Computed values

Crystal	Symmetry	Case	experiment	Theory	Volume [Å3/atom]
CoAuSn8	#21	-	-	DFT-PBEsol	24.6
hexagonal close-packed thulium	-	-1% uniaxial deformation along [11-20]	unstrained Tm (P63/mmc): volume 30.27 Å³/atom (diffraction)	DFT-PBEsol	30.9
TaPtS4	#10	under 1 GPa	-	PBE+D3(BJ)	18.6
Ni3Sb	Pm-3m	-	Ni3Sb (Pmmn): volume 13.02 Å³/atom (diffraction)	DFT-PBE	13.0
TiW	#65	-1% (001) biaxial strain	-	MACE-MPA-0 (machine-learned potential)	15.9
ordered In0.75Ga0.25Sb	#160	+2.25% uniaxial deformation along [0001]	-	DFT-PBE	35.4
AgSbSe2 (silver antimony selenide)	#123	-0.75% uniaxial deformation along [110]	-	DFT-PBEsol	22.5
ordered Sc0.5Al0.5N	#6	-	-	DFT-PBEsol	9.8